Calculated properties

| crystal | symmetry | system | functional | result | measured |
|---|---|---|---|---|---|
| monoclinic K2TeBr6 | P21/c | (011) surface | r2SCAN+rVV10 | surface energy 0.16 J m⁻² | - |
| chalcopyrite cadmium tin phosphide | I4̄2d | - | DFT-HSE06 | calculated minimum direct band gap 1.17 eV; mass per unit volume 4.77 g/cm^3; energy above the convex hull of competing phases -17 meV atom⁻¹ | band gap = 1.17 eV (chalcopyrite, direct, lowest interband transition A), density = 4.853 g/cm³ (chalcopyrite, X-ray) |
| NaHfSe2 | R-3m | - | DFT-r2SCAN | mean atomic volume 22.1 Å3/atom | - |
| BiCu3O6 | Cmmm | - | DFT-r2SCAN | incompressibility 164 GPa | - |
| MgIn2C2 | P-3m1 | - | AFQMC on the volume (with the RPA's size correction) | auxiliary-field QMC bulk modulus B 99.5 GPa; AFQMC equilibrium volume 15.17 Å3/atom; ΔV/V (AFQMC − DFT) -0.6 % | - |
| YInSe2 | R-3m | - | AFQMC on cohesion (against r2SCAN+rVV10) | auxiliary-field quantum Monte Carlo correction to the cohesive energy -0.01 eV atom⁻¹ | - |
| PtSiSb | Pbca | - | r2SCAN+rVV10 | incompressibility 140 GPa | - |
| Fe₃Sn₂ | R3̄m | - | DFT-PBEsol | maximum local magnetic moment 2.07 μ_B; net magnetization 0.90 T; absolute spin polarisation at the Fermi level 26 %; energetic preference for ferromagnetism over the lowest-lying alternative ordering 13 meV per magnetic atom | ordered moment = 2.02 μB (rhombohedral, for Fe, 4.2 K), net moment = 1.18 μB/atom (roughly, at 5 K) |